Ba₂Ga [No. 139]; r²SCAN; cell volume per atom: 44.0 Å³ per atom
ferroelectric LiTaO₃ [No. 161], at 5 GPa; r²SCAN; cell volume per atom: 10.2 Å³ per atom; vs experimental value: LiTaO3 (R3c) at ambient pressure: volume = 10.57 Å³/atom (293 K, diffraction)
Mg₃ZnS₂SeTe [No. 6]; vdW-DF3-opt1; cell volume per atom: 24.9 Å³ per atom
TaNb₃Ni₄Ga₄ [No. 215]; r²SCAN; cell volume per atom: 15.5 Å³ per atom
La₃As₂P [No. 164]; PBEsol; cell volume per atom: 27.9 Å³ per atom
Ag2HgSnSTe3 [Cm]; SG4; cell volume per atom: 30.2 Å³ per atom
TiOsTl2 [F-43m]; r²SCAN; cell volume per atom: 19.1 Å³ per atom
SrCdC₂N₄ [No. 166], 1 + 1 superlattice; PBEsol; cell volume per atom: 14.9 Å³ per atom
Be2SSe [P-4m2], +1% biaxial strain in the (100) plane; SCAN; cell volume per atom: 16.0 Å³ per atom
Cu₂CdGeSeTe₃ [No. 8], -0.75% biaxial strain in the (001) plane; MACE-MPA-0 (machine-learned potential); cell volume per atom: 28.2 Å³ per atom
Cs₂TaBiO₆ [No. 225]; r²SCAN; cell volume per atom: 15.0 Å³ per atom
Zr2Co [I4/mcm]; r²SCAN; cell volume per atom: 18.4 Å³ per atom; vs experimental value: volume = 18.62 Å³/atom (diffraction)
La6Pb3O2 [I4/mmm]; PBEsol; cell volume per atom: 28.6 Å³ per atom
cubic BAs [No. 216], +2% uniaxial strain along [001]; PBEsol; cell volume per atom: 13.8 Å³ per atom; vs experimental value: unstrained BAs (F-43m): volume = 13.63 Å³/atom (diffraction)
hexagonal FeGe; r2SCAN+rVV10; cell volume per atom: 14.6 Å³ per atom; vs experimental value: FeGe (P213): volume = 12.89 Å³/atom (diffraction)
AgIn₂AsTe₂ [No. 119]; HSE12s; cell volume per atom: 32.1 Å³ per atom
CdO [No. 87]; mBEEF; cell volume per atom: 19.8 Å³ per atom; vs experimental value: CdO (Fm-3m): volume = 12.94 Å³/atom (diffraction)
Ca2Ag3 [P-3m1]; WC; cell volume per atom: 25.2 Å³ per atom
Mg₆NiPtPd₄ [No. 139], -0.8% uniaxial strain along [001]; PBEsol; cell volume per atom: 15.2 Å³ per atom
Ba₃InO [No. 221]; r²SCAN; cell volume per atom: 33.4 Å³ per atom
Cu₂SnTe₃ [No. 44], at 4.5 GPa; HSE06; cell volume per atom: 26.8 Å³ per atom
SrAuCuGe2 [I-4m2]; MS-B86bl; cell volume per atom: 20.1 Å³ per atom
MgGa₂PbN₄ [No. 25]; PBEsol; cell volume per atom: 13.2 Å³ per atom
PtAu4 [I4/m]; vdW-DF; cell volume per atom: 18.4 Å³ per atom
Ni₂Al₃ [No. 194]; MS2; cell volume per atom: 14.4 Å³ per atom
RbScF₂BrCl [No. 139]; BEEF-vdW; cell volume per atom: 25.7 Å³ per atom
LaPdGa₂Si [No. 107]; PET-MAD-S 1.6 (machine-learned potential); cell volume per atom: 19.3 Å³ per atom
CdPb₃TeSSe₂ [No. 38]; r²SCAN; cell volume per atom: 29.9 Å³ per atom
BaGeAs₂O₈ [No. 12], -3% biaxial strain in the (001) plane; rMS-RPBEl; cell volume per atom: 14.2 Å³ per atom
Ca₃Zn₅S₇Se [No. 156]; PET-MAD-S 1.6 (machine-learned potential); cell volume per atom: 23.8 Å³ per atom
WRh₂Cu [No. 139]; r²SCAN; cell volume per atom: 13.6 Å³ per atom
ZrSe3 [P21/m]; r2SCAN+D3(BJ); cell volume per atom: 24.0 Å³ per atom; vs experimental value: volume = 23.89 Å³/atom (diffraction)